DFT results

* CSe2 in P42/mnm, at 1 GPa: SOGGA (remark: doubtful) electron effective mass m* 0.87 m0
* Cs2NbBr6 in C2/m: r2SCAN ρ 4.359 g/cm^3, average nearest-neighbour interatomic distance 2.861 angstrom, lattice parameter a 13.29 angstrom, length of lattice vector b 7.670 angstrom, lattice parameter c 7.673 angstrom, β (conventional cell) 125.3 °
* Ir5Pd in P-3m1: r2SCAN density of states N(E) averaged over approximately EF ± 0.2 eV 0.989 states/eV per atom
* SnGe5N8 in F-43m: PET-OMAD-S (machine-learned potential) HV (empirical estimate) 21.66 GPa, speed of sound (longitudinal, polycrystalline) 7.841 km s⁻¹, transverse wave speed cT in a polycrystalline solid 4.625 km s⁻¹, θD from elastic constants 696.7 K
* VWMoMn in P4/nmm: MACE-MPA-0 (machine-learned potential) V/N 14 Å3/atom
* CN2OSe2 in P2_12_12_1, under 1 GPa: HSE06+D3(BJ) calculated Eg 1.8 eV
* RhCo4Ni in P3m1: MACE-MPA-0 (machine-learned potential) ΔEf 0.1 eV/atom
* Sc6S2Se2Te5 in C2/m, under 0.5 GPa: PET-OMAD-S+D3(BJ) (machine-learned potential) V/N 24 Å3/atom
* Cs2InBiI6 in Fm-3m, biaxial ε∥ = -3%, (111) plane: PBEsol energy difference ΔE with respect to the unstrained lattice 2.167 meV per atom, average in-plane stress (tensile positive) -0.324 GPa
* C14H10 in P21: r2SCAN+D3(BJ) (remark: without LO-TO splitting) maximum zone-center phonon frequency (no LO-TO splitting) 3213 1/cm; vs experimental value: highest zone-centre phonon = 3088 cm⁻¹ (295 K, Raman scattering)
* Ba2Bi2O5 in P2_1/c: N12 electron effective mass m* 0.63 m0
* antiperovskite Ba3SnO in Pm-3m: PBEsol V/N 32 Å3/atom; vs experimental value: volume = 32.34 Å³/atom (diffraction)
* alpha-cristobalite SiO2 in P41212: MS2 mh* (harmonic average over directions) 1.966 m0
* beta-InSe, biaxial ε∥ = +2%, (0001) plane: SevenNet-l3i5+D3(BJ) (machine-learned potential) V/N 31 Å3/atom
* Ti4Ta4TeSe3 in I4mm, cell parameters taken from Hf4Ta4TeSe3: rVV10 (remark: doubtful) elastic stiffness c11 151.3 GPa, elastic stiffness c12 19.08 GPa, elastic stiffness c33 25.90 GPa, Poisson's ratio (Voigt–Reuss–Hill average) 0.170, speed of sound (longitudinal, polycrystalline) 2.934 km s⁻¹, θD from elastic constants 217.4 K
* MgCdRh8Zn4Sn2 in I4/mmm: SevenNet-l3i5 (machine-learned potential) modulus of rigidity (Hill average) 33.59 GPa, E_VRH 94.54 GPa, elastic stiffness c11 181.2 GPa, elastic stiffness c12 163.1 GPa, elastic stiffness c13 161.4 GPa, elastic stiffness c33 198.4 GPa
* PbCdTe2 in P3m1: LDA electron effective mass m* 0.29 m0
* KScTe4 in P4/nbm, cell parameters taken from KGdTe4: HSE06 calculated min. direct gap 1.406 eV
* Ti5Ta in P-62m: HSE12s elastic stiffness c33 277.2 GPa, elastic stiffness c44 50.02 GPa, Poisson's ratio (Voigt–Reuss–Hill average) 0.347, speed of sound (longitudinal, polycrystalline) 5.578 km s⁻¹, transverse wave speed cT in a polycrystalline solid 2.703 km s⁻¹, θD from elastic constants 348.9 K
* CdPd2Ag in Fm-3m: HSE06 ΔEf -0.4 eV/atom
* Li in I4/mmm: LDA elastic stiffness c33 19.59 GPa, elastic stiffness c44 10.82 GPa, Poisson's ratio (Voigt–Reuss–Hill average) 0.345, speed of sound (longitudinal, polycrystalline) 6.008 km s⁻¹, transverse wave speed cT in a polycrystalline solid 2.926 km s⁻¹, θD from elastic constants 367.0 K; vs experimental value: Li (Im-3m): Poisson's ratio = 0.381 (acoustic pulse-echo); Li (phase not stated): longitudinal speed of sound = 6030 m/s (83 K), Debye temperature = 344 K (mostly from low-temperature calorimetry); Li (β (bcc, A2), Im-3m): transverse speed of sound = 2820 m/s
* La4NiPdN4 in Cmmm, biaxial ε∥ = +2.4%, (001) plane: HSE06 calculated Eg 0.0 eV
* Nb2Mn in P-3m1: PBEsol V/N 15 Å3/atom
* TiSiO4 in I4_1/a, under uniaxial strain of +3% in the [110] direction: LDA calculated min. direct gap 2.345 eV